Calculated properties

Within r2SCAN+rVV10, K3Ag2Te6 (I4/mmm) is found to have a cell volume per atom of 32.4 A^3/atom.
Cs2Li2Al3Cl13 (P1, No. 1) was studied in PBEsol, harmonic, where its lowest Γ-point optical phonon frequency (PBEsol, negative if imaginary) equals 25 cm⁻¹, its PBEsol wavenumber of the highest mode at q = 0 with no LO-TO correction equals 515 cm⁻¹, its lowest phonon frequency at cell-doubling q-points (PBEsol, negative if imaginary) equals 18 cm⁻¹, its PBEsol minimum phonon frequency ω_min (negative if imaginary, otherwise set to 0) equals 0 cm⁻¹, its highest phonon frequency calculated with PBEsol equals 530 cm⁻¹ and its average phonon wavenumber in GGA-PBEsol equals 180 cm⁻¹.
Ca7UP2 (R-3m, No. 166) was studied in r2SCAN meta-GGA, where its cell volume per atom equals 36.5 A^3/atom.
Within r2SCAN meta-GGA, K2Ge2O5 (R3, No. 146) is found to have a cell volume per atom of 15.6 A^3/atom.
MoIr2B2 (P6_3/mmc, No. 194) was studied in r2SCAN meta-GGA, where its crystallographic density D_x equals 14.32 g/cc, its energy relative to competing phases equals 261 meV atom⁻¹, its cohesive energy equals 6.58 eV per atom and its DOS at the Fermi level equals 0.75 per eV per atom.
Within r2SCAN meta-GGA, Ti2VC3 (P-3m1, No. 164) is found to have a heat of formation of -0.84 eV per atom.
BeB2C2 (Pmmn, No. 59) was studied in DFT (PBE), where its cell volume per atom equals 7.8 A^3/atom.
Within r2SCAN meta-GGA, NiPdAs (Imm2) (no spin) is found to have a crystallographic density D_x of 9.38 g/cc, a cohesive energy of 4.22 eV per atom and a DOS at the Fermi level of 0.378 per eV per atom. When NiPdAs (majakite) is measured, the density is 10.5 g/cm³ (calculated from cell, X-ray).
Pb2TiO4 (Imm2) was studied in vdW-DF-cx, where its heat of formation equals -2.02 eV per atom.
YTiB4 (P6/mmm, No. 191) was studied in derived from the RPA on formation and cohesion (on PBEsol's orbitals), where its heat released on formation per unit weight in the random phase approximation equals 2.663 kJ/g.
Be(HCO3)(OH) (Cc) was studied in HSE06 hybrid DFT, where its magnetization M equals 0.00 μ_B/atom.
Within r2SCAN meta-GGA, NiP3O9 (P1) is found to have a cell volume per atom of 14.9 A^3/atom.
Within DFT (PBE), KI (P6_3/mmc, No. 194) is found to have a cell volume per atom of 57.2 A^3/atom. In the lab, KI (Fm-3m) shows a volume of 43.78 Å³/atom (diffraction).
HfTi5Al3 (P-6m2) was studied in r2SCAN meta-GGA, where its magnetization M equals 0.00 μ_B/atom.
Within r2SCAN+U, from the elastic constants, SrMnO2 (R-3m, No. 166) is found to have a longitudinal elastic wave velocity of the polycrystalline aggregate of 5.74 km/s, a shear-wave speed in the polycrystal of 2.80 km/s and a Debye temperature θ_D calculated from elastic constants of 380 K.
Within r2SCAN+U fit to orders, Monte Carlo, TlFeF4 (P4/mmm, No. 123) is found to have a T_N (fit to magnetic configurations) of 232 K.
Ag3AsS3 (R3c) was studied in HSE06 hybrid DFT, where its calculated direct gap E_g^dir equals 2.42 eV. When it is measured, the smallest direct gap is 2.17 eV (optical absorption).
scheelite-type CaWO4 was studied in r2SCAN meta-GGA, where its heat of formation equals -2.88 eV per atom. As measured, it has a formation enthalpy of -1623 kJ/mol (298 K).
LiAgCrO4 (I-4, No. 82) was studied in DFT (PBE), where its crystallographic density D_x equals 3.60 g/cc, its energy relative to competing phases equals 5 meV atom⁻¹ and its cohesive energy equals 4.53 eV per atom.
Within r2SCAN+rVV10, Hf(SeO3)2 (C2/m, No. 12) (orbitals: Hf O Se) is found to have a relative Se-p weight at the valence band edge of the isolated layer of 13 %, a monolayer CBM Hf(s) fraction of 1 %, a Hf-d weight at the CBM (freestanding layer) of 60 %, a monolayer CBM O(s) fraction of 5 %, a proportion of oxygen p states at the bottom of the conduction band of a free-standing single layer of 7 % and a monolayer CBM Se(s) fraction of 6 %.
Within r2SCAN meta-GGA, Cs2LiMnO4 (Cmc2_1, No. 36) is found to have a heat of formation of -1.97 eV per atom.
Hf2NbN2 (I4/mmm, No. 139) was studied in r2SCAN meta-GGA, where its bulk elastic modulus equals 239 GPa.
Within r2SCAN meta-GGA, RbAlTiO4 (I-4) is found to have a heat of formation of -3.05 eV per atom.
Within r2SCAN meta-GGA, U5N4S (P6_3/mmc, No. 194) (remark: the magnetic order is undecided) is found to have a site magnetic moment (max.) of 1.80 μ_B, a magnetization of 0.21 T, an abs((N_↑ − N_↓)/(N_↑ + N_↓)) at E_F of 5 % and an energy of the lowest non-ferromagnetic order relative to the ferromagnetic state of -22 meV per magnetic atom.
Rb2MnCl5 (P4/mmm, No. 123) (u: 8.0, double counting: following, kelvin: 600) was studied in PBEsol+DMFT at 600 K with U = 8 eV, paramagnetic, where its largest long-lived local moment of the paramagnet along a single axis from dynamical mean-field theory equals 4.1 μ_B and its maximum root-mean-square z component of the instantaneous local moment in DMFT equals 4.20 μ_B.
Within the free ion's multiplets, SmBiPo (P4/nmm, No. 129) is found to have a theoretical free-ion effective moment per f ion at 300 K of 1.6 μ_B.
Within DFT (PBE), KFeO3 (Fd-3m, No. 227) is found to have a heat of formation of -1.19 eV per atom.
Sn16ICl8F55 (Pm, No. 6) was studied in r2SCAN+rVV10, where its bulk elastic modulus equals 32 GPa.
Li3Ni2MnO6 (C2/m, No. 12) was studied in r2SCAN meta-GGA, where its heat of formation equals -1.80 eV per atom.
TlYI4 (P-1) was studied in PET-MAD, harmonic, on a structure that the potential relaxed and DFT didn't, where its frequency of the softest zone-centre optic mode with a machine-learning interatomic potential (negative when imaginary) equals 19 cm⁻¹, its ω_max(Γ) (MLIP, no LO-TO splitting) equals 172 cm⁻¹, its lowest phonon frequency at cell-doubling wavevectors from a machine-learning potential (negative if imaginary) equals 8 cm⁻¹, its imaginary soft-mode frequency from an ML potential (most negative value, 0 if none) equals 0 cm⁻¹, its phonon ω_max (MLIP) equals 186 cm⁻¹ and its MLIP-predicted mean phonon wavenumber equals 71 cm⁻¹.
buetschliite-type K2Mn(SeO3)2 was studied in r2SCAN meta-GGA, where its magnetization M equals 0.00 μ_B/atom.
KIrTaO6 (Imm2, No. 44) was studied in r2SCAN+rVV10, where its maximum spin polarization of the current over all directions equals 0.0 %, its maximum altermagnetic splitting ΔE_max equals 0.00 eV, its average altermagnetic spin splitting equals 0.000 eV and its E(lowest non-altermagnetic order) − E(lowest altermagnetic order) equals -23.2 meV per magnetic atom.